DFT results

When CuI (F-43m) is measured, the volume is 29.08 Å³/atom (diffraction). Calculations on CuI [P3m1] with r2SCAN+D3(BJ) yield an atomic volume of 26.1 A^3/atom. Calculations on monoclinic HfPtTe4 [C2/m] with PBE+D3(BJ) yield an atomic volume of 27.4 A^3/atom. Calculations on Tl3AsSe4 [I-43m] with PET-OMat-S (machine-learned potential) yield an atomic volume of 32.4 A^3/atom. Calculations on monoclinic VCo2NiSi2 [P21/m] with MACE-MPA-0 (machine-learned potential) yield an atomic volume of 11.5 A^3/atom. Measurements on RbBS3 (P21/c) find a volume of 23.33 Å³/atom (diffraction). With PET-MAD-S 1.6+D3(BJ) (machine-learned potential), we obtain for monoclinic RbBS3 [P21/c] an atomic volume of 22.7 A^3/atom. When GaP (F-43m) is measured, the volume is 20.24 Å³/atom (diffraction). Calculations on zinc-blende gallium phosphide with WC yield an atomic volume of 20.6 A^3/atom. With r2SCAN meta-GGA, we obtain for orthorhombic PtPd5Si3 [Amm2] an atomic volume of 14.2 A^3/atom. Calculations on InGaSc2O6 [Cm] with DFT (PBEsol) yield an atomic volume of 11.8 A^3/atom. With DFT (PBEsol), we obtain for tetragonal AgAu [P4/mmm] an atomic volume of 16.7 A^3/atom. With DFT (PBEsol), we obtain for MoP4 [C2/c] an atomic volume of 15.9 A^3/atom. Calculations on RbAlHf2SO5 [Pmmm] with SevenNet-l3i5+D3(BJ) (machine-learned potential) yield an atomic volume of 16.3 A^3/atom. With DFT (PBE), we obtain for monoclinic VMoNi4 [C2/m] an atomic volume of 11.9 A^3/atom. Calculations on Pb2SSe [R-3m] with PET-MAD-S 1.6 (machine-learned potential) yield an atomic volume of 28.1 A^3/atom. Calculations on monoclinic Ta3Nb3As5P [Cm] with r2SCAN meta-GGA yield an atomic volume of 17.2 A^3/atom. Calculations on Sn2GeSiO8 [C2/m] with DFT-LDA yield an atomic volume of 10.1 A^3/atom. Calculations on monoclinic ordered Mg0.5Cd0.5Te0.25Se0.75 [C2] with PET-OMat-S (machine-learned potential) yield an atomic volume of 30.0 A^3/atom. Calculations on CoAuSi2 [Pmn21] with DFT (PBE) yield an atomic volume of 14.3 A^3/atom. With PBEsol+D3(BJ), we obtain for cubic ordered Zn0.75Cd0.25S [P-43m] an atomic volume of 20.3 A^3/atom. With GFN1-xTB (tight binding), we obtain for SnPbSi3Ge5 [P1] an atomic volume of 25.4 A^3/atom. Calculations on cubic Sr2SnTiO6 [Fm-3m] with DFT (PBE) yield an atomic volume of 13.0 A^3/atom. With MACE-MPA-0 (machine-learned potential), we obtain for orthorhombic Al2GaAs3 [Imm2] an atomic volume of 23.5 A^3/atom. With PET-OMAD-S (machine-learned potential), we obtain for rhombohedral RuRh [R-3m] an atomic volume of 13.4 A^3/atom. With r2SCAN meta-GGA, we obtain for Zn2TeSe [P-4m2] an atomic volume of 25.6 A^3/atom. Calculations on YScInN3 [Imm2] with DFT (PBE) yield an atomic volume of 13.1 A^3/atom. Calculations on FeCoNi [P3m1] with EAM (force field) yield an atomic volume of 11.2 A^3/atom. Calculations on orthorhombic W2MoSi6 [C222] with SevenNet-l3i5 (machine-learned potential) yield an atomic volume of 13.6 A^3/atom. Calculations on monoclinic ordered InAl0.5Ga0.5O3 [Cm] with MACE-MPA-0+D3(BJ) (machine-learned potential) yield an atomic volume of 11.8 A^3/atom. In the lab, Ge (Fd-3m) shows a volume of 22.63 Å³/atom (298 K, diffraction). Calculations on orthorhombic Ge (germanium) [Cmcm] with DFT (PBE) yield an atomic volume of 26.1 A^3/atom. With GFN1-xTB (tight binding), we obtain for tetragonal ordered Sn0.25Si0.75 [P-4m2] an atomic volume of 24.1 A^3/atom. With MACE-MPA-0 (machine-learned potential), we obtain for TlAg [Pm-3m] an atomic volume of 23.8 A^3/atom. With DFT (PBE), we obtain for monoclinic BiSc3Se2Te4 [Pm] an atomic volume of 31.6 A^3/atom. With PET-OMat-S (machine-learned potential), we obtain for monoclinic IrNiGe2 [P21/m] an atomic volume of 15.0 A^3/atom.